First-principles data

r2SCAN+rVV10 predicts that FeCl2 (iron(II) chloride) (P31m, #157) has a net spin moment of 0.00 Bohr magnetons per atom. In the lab, FeCl2 (R-3m) shows a saturation moment per atom of 1.467 μB (single crystal, in a saturating field, 4.2 K, saturation magnetisation above the metamagnetic transition). r2SCAN+U gives Cr3(BO3)2 (C2/m, #12) an E_form of -2.17 eV per atom.